r2SCAN+rVV10 run on In2S3 in C2/m finished: volume = 25.3 Å³/atom [lab value: In2S3 (R-3c): volume 21.83 Å³/atom (diffraction)]
r2SCAN+rVV10 run on Bi4As2Se3 in P-3m1 finished: volume = 28.0 Å³/atom
r2SCAN run on Tb2Co2I in P63/mmc finished: volume = 23.4 Å³/atom
r2SCAN run on Ta1.5Fe0.5B in I4/mcm, random alloy (remark: The cell didn't keep the structure that is given, since the atoms of one kind of site moved 0.27 Å together, so its values are those of a distorted form) finished: volume = 12.7 Å³/atom
r2SCAN run on LaxCa1−xMg2Ni9 (x = 0.2) in R-3m, random substitutional alloy finished: volume = 13.1 Å³/atom
r2SCAN+rVV10 run on BaGeS3 in P21/c finished: volume = 26.5 Å³/atom
r2SCAN+U run on LaNi0.25Fe0.75O3 in R-3c, random alloy (remark: One of its two starts of the spins gave no result, and may have been far lower, so its energies are only upper limits) finished: volume = 12.1 Å³/atom
r2SCAN run on TiCrAlC in P63/mmc, random substitutional alloy finished: volume = 12.4 Å³/atom
r2SCAN+U+rVV10 run on Ge2MoF8 in P-1 finished: volume = 14.2 Å³/atom
r2SCAN run on BaZr0.5Si0.5(PO4)2 in C2/m, random alloy finished: volume = 13.8 Å³/atom
r2SCAN run on Cr1.5Ta1.5B4 in Immm, random substitutional alloy finished: volume = 9.4 Å³/atom
r2SCAN+U run on Ni0.25Zn0.75WO4 in P2/c, random alloy finished: volume = 10.9 Å³/atom
r2SCAN run on PdSe2 (palladium selenide) in C2/c finished: volume = 21.0 Å³/atom [lab value: PdSe2 (Pbca): volume 21.20 Å³/atom (diffraction)]
r2SCAN+U run on double perovskite Sr2CoTeO6 finished: volume = 12.6 Å³/atom
r2SCAN run on YN1−xSx (x = 0.5) in Fm-3m, random substitutional alloy finished: volume = 17.9 Å³/atom
r2SCAN+rVV10 run on HgS1−xTex (x = 0.881) in P3221, random substitutional alloy finished: volume = 30.1 Å³/atom
r2SCAN run on C15 NaAu2 finished: volume = 20.1 Å³/atom [lab value: volume 20.16 Å³/atom (diffraction)]
r2SCAN+U run on double perovskite Ba2MnWO6 finished: volume = 13.9 Å³/atom
r2SCAN run on SnxIr1−xO2 (x = 0.75) in P42/mnm, random substitutional alloy (remark: Its Ir was calculated without spin, though such an ion may have a moment. In our three tests the state with spin was the lower, so these values may be a wrong state's) finished: volume = 11.8 Å³/atom
r2SCAN+U run on Ta2V0.75Cr0.25O6 in P42/mnm, random alloy finished: volume = 11.6 Å³/atom
r2SCAN run on Co3NiSi8 (cobalt nickel silicide) in Pm-3m finished: volume = 12.6 Å³/atom
r2SCAN run on Sc-Mn-Al compound ScMnAl in Imma finished: volume = 17.6 Å³/atom
r2SCAN run on Ruddlesden-Popper Ba2RuO4 finished: volume = 15.3 Å³/atom
r2SCAN+rVV10 run on Nb7Se12 (niobium selenide) in C2/m finished: volume = 21.4 Å³/atom
r2SCAN run on monoclinic ZnAs2 finished: volume = 23.2 Å³/atom [lab value: volume 23.29 Å³/atom (diffraction)]
r2SCAN run on W1.5Ni0.5B in I4/mcm, random alloy (remark: The cell didn't keep the structure that is given, since the atoms of one kind of site moved 0.15 Å together, so its values are those of a distorted form) finished: volume = 11.5 Å³/atom
r2SCAN run on CuPtF6 (copper platinum fluoride) in P-1 finished: volume = 12.1 Å³/atom [lab value: volume 12.28 Å³/atom (diffraction)]
r2SCAN run on Ti5CN4 in Immm finished: volume = 9.6 Å³/atom
r2SCAN+rVV10 run on LiSbAt4 in C2/m finished: volume = 38.7 Å³/atom
r2SCAN run on Ni4PdCu3 in P2/c finished: volume = 11.5 Å³/atom
r2SCAN run on LaxSc1−xVO4 (x = 0.875) in I41/amd, random substitutional alloy finished: volume = 14.8 Å³/atom
r2SCAN run on SrFe2As2 (strontium iron arsenide) in I4/mmm finished: volume = 20.0 Å³/atom [lab value: volume 19.04 Å³/atom (diffraction)]